GW (G₀W₀@PBEsol) gives ε-FeSi in P213 (remark: doubtful: the gap is so narrow that the bands may be crossed or inverted) a theoretical direct gap Eg,dir of 0.149 eV. When it is measured, the smallest direct gap is 0.08 eV (single crystal, 4.2 K, infrared reflectivity and THz spectroscopy).

DFT (PBE) gives rhombohedral ordered Al0.5Ga0.5F3 in R-3 (+1.5% equibiaxial strain in (0001)) (remark: without LO-TO splitting) a top zone-centre optical mode of 655 cm-1.

AM05 gives Nb6WC2N5 in P3m1 (+1.5% biaxial strain in the (0001) plane) (remark: doubtful: it includes the strain energy of another functional's geometry) an elastic strain energy of 11.43 meV/atom.

HSE06@PBE gives tetragonal KSn2Br5 in I4/mcm (at the lattice parameters of KSn2I5) a theoretical band-gap energy of 3.32 eV.

GLLB-SC gives trigonal ordered ZrS1.5Se0.5 in P3m1 an average electron effective mass of 0.62 m_0.

DFT (LDA) gives bcc V an elastic stiffness c44 of 7.80 GPa. Experimentally, it has a C44 of 43 GPa (single crystal, 300 K).

DFT (PBEsol) gives Ba3RuMn2O9 in R3m a DOS near EF (about ±0.4 eV) of 0.301 states/eV per atom, a spin polarization near the Fermi level of -64.15 % and a maximum site-projected spin moment of 2.245 μB.

DFT (PBEsol) predicts that ScAlGeO in R-3m has an E_f of -1.51 eV/atom.